DFT results

| Crystal | Space group | Case | Functional | Remark | Computed minimum direct energy gap [eV] | experiment |
|---|---|---|---|---|---|---|
| InAl4PSb4 | I-4 | at 1 GPa | GW (G₀W₀@HSE06) | - | 2.150 | - |
| AgPbOBr | P4/nmm | at 3 GPa | HSE06 | - | 1.436 | - |
| HfZr₂SiO₈ | Pmmn | - | GAM | - | 2.610 | - |
| calcium metaborate | Cccm | - | MS-PBEl | - | 6.095 | - |
| Ag2CdSiSe3Te | Cm | at 0.5 GPa | PBEsol | - | 0.259 | - |
| BaGa₄O₇ | Pmn2₁ | -1% biaxial strain in the (001) plane | HSE06 | - | 4.655 | - |
| CH₄N₂Se | Pnma | - | r²SCAN+D3(BJ) | - | 3.333 | - |
| Ba₂Sr₂Se₃Te | I4/mmm | at 4 GPa | TM | - | 1.661 | - |
| monoclinic Cu₂SiS₃ | - | - | r²SCAN0 | - | 3.595 | band gap = 2.56 eV (powder) |
| cyclododecasulfur (sulfur) | - | +2.4% biaxial strain in the (010) plane | GW (G₀W₀@r²SCAN) | - | 3.925 | - |
| Bi3PTe6 | R3m | - | HSE06 | - | 0.491 | - |
| C8H7NO2 | P21 | - | GW (G₀W₀@r²SCAN) | - | 4.643 | - |
| CaScAgTe₃ | Cmcm | - | HSE06 | - | 1.188 | - |
| anti-B-sesquioxide-type magnesium nitride | C2/m | - | r²SCAN | - | 2.172 | Mg3N2 (Ia-3): band gap = 2.8 eV |
| ZrP2O6H2 | P-3m1 | +1.6% biaxial strain in the (0001) plane | r²SCAN | - | 4.705 | - |
| AlB₆N₇ | R3 | - | GFN1-xTB (tight binding) | - | 3.772 | - |
| stannite Cu₂HgSnS₄ | - | -1.5% uniaxial strain along [100] | HSE06 | - | 0.772 | unstrained Cu2HgSnS4 (I-42m): band gap = 0.83 eV (powder, UV/Vis/NIR diffuse reflectance) |
| Sr2CaPBi | P4/mmm | at 1.5 GPa | HSEsol | - | 0.329 | - |
| Ag2Zn2AlGaSe6 | P1 | -1.5% uniaxial strain along [010] | PBEsol | - | 0.306 | - |
| Bi3O4Cl | P4/mmm | on the lattice of Bi3O4Br | DD-RSH-CAM | - | 3.090 | - |
| Ti₂S₂TeSe | Pmc2₁ | on the lattice of Sn2S2TeSe | vdW-DF-C09 | doubtful: the gap is so narrow that the bands may be crossed or inverted | 0.286 | - |
| carbon dioxide | P4₂/mnm | - | SCAN+rVV10 | - | 7.681 | - |
| Cs₄Ca₄AsPSb₂ | Aem2 | at 3 GPa | PBE0 | - | 3.141 | - |
| Mg₂Si₂SbPAs₂ | C2 | on the lattice of Cd2Si2SbPAs2 | r²SCAN | - | 1.370 | - |